| Compound | Symmetry | System | Method | Remark | Conduction-band effective mass [m_0] | measured |
|---|---|---|---|---|---|---|
| Cd3Mg4O7 | Imm2 | -1% uniaxial strain along [010] | GGA-PBEsol | - | 0.24 | - |
| cubic perovskite NaTaO3 | - | - | GGA-PBEsol | doubtful | 0.39 | - |
| Pb2ZrTiO6 | Fm-3m | - | mBJ | - | 0.92 | - |
| Sn3ZnO4 | - | sheet, +1.5% biaxial strain in its plane | GGA-PBE | - | 0.57 | - |
| SnGe6SeTe6 | Cm | +3% uniaxial deformation along [100] | GGA-PBEsol | - | 0.24 | - |
| AuAsSSe | R3m | pressure: 3 GPa | rSCAN | - | 0.22 | - |
| cesium tin lead chloride Cs2SnPbCl6 | P4/mmm | - | GGA-PBE | - | 0.23 | - |
| CsGeI2Br | Pmmm | +2% uniaxial strain along [100] | GGA-PBE | doubtful | 0.21 | - |
| In3TeSeS | Cm | ε_biax = +1% in the (100) plane | PBE+D3(BJ) | - | 0.11 | - |
| Ge3Si3N8 | Cc | ε_biax = -1.2% in the (001) plane | GGA-PBE | - | 0.40 | - |
| strontium aluminum hafnium oxide SrAl2HfO6 | R32 | - | GGA-PBEsol | - | 0.64 | - |
| gallium sulfide GaS | P6_3mc | +3.38% shear deformation between [1-100] and [11-20] | optB88-vdW | - | 0.44 | - |
| barium tin zirconium oxide BaSnZr2O6 | Pmm2 | ε_biax = -1.2% in the (010) plane | r2SCAN meta-GGA | - | 0.79 | - |
| lithium bismuth hafnium oxide LiBiHf2O6 | C2/m | ε_biax = -0.8% in the (001) plane | GGA-PBE | - | 1.54 | - |
| SrCa2F6 | I4/mmm | +1% biaxial strain in the (001) plane | DFT-LDA | - | 0.56 | - |
| GeSi5N8 | Pm | ε_biax = +3% in the (001) plane | GFN1-xTB (tight binding) | - | 1.04 | - |
| MgZn4S4Se | R3m | - | DFT-LDA | - | 0.17 | - |
| Sn2SeTe | Pmn2_1 | - | rev-vdW-DF2 | doubtful: the gap is so narrow that the bands may be inverted | 0.19 | - |
| h-BN | P6_3/mmc | ε_biax = +1.5% in the (0001) plane | rev-vdW-DF2 | - | 0.52 | - |
| zincblende GaAs | F-43m | ε_biax = -1% in the (001) plane | GGA-PBEsol | - | 0.03 | unstrained GaAs (zinc blende, F-43m): electron mass 0.067 m_e (literature value) |
| cadmium zinc selenide Cd4ZnSe5 | I-4m2 | +1.6% uniaxial deformation along [001] | r2SCAN meta-GGA | - | 0.10 | - |
| silver aluminum gallium selenide Ag2AlGaSe4 | I-4 | - | GGA-PBEsol | - | 0.08 | - |
| cesium hafnium iodide Cs2HfI6 | Fm-3m | - | r2SCAN meta-GGA | doubtful | 1.17 | - |
| zincblende SiSn | - | +2% uniaxial deformation along [111] | rSCAN | - | 0.14 | - |
| Ti3GeO8 | P2 | - | GGA-PBEsol | - | 1.52 | - |
| Al4Te2SeS | Pm | +0.5% biaxial strain in the (100) plane | DFT-LDA | - | 0.57 | - |
| barium zirconium tin oxide Ba3Zr2SnO9 | Cmmm | - | GGA-PBE | doubtful | 0.66 | - |
| K2TaNbO6 | P4mm | -1.6% biaxial strain in the (001) plane | GGA-PBE | doubtful | 0.43 | - |
| magnesium cadmium sulfide MgCd3S4 | R3m | +1.6% uniaxial deformation along [0001] | GGA-PBEsol | doubtful: the differences between the cells may be largely numerical noise or rounding | 0.15 | - |
| MoO2Br2 | Cc | - | rev-vdW-DF2 | doubtful | 0.99 | - |
| barium bismuth tantalum oxide Ba2BiTaO6 | Amm2 | initial space group Amm2 | GGA-PBEsol | doubtful | 7.27 | - |
| perovskite RbMnF3 | Pm-3m | - | TPSS | - | 0.47 | - |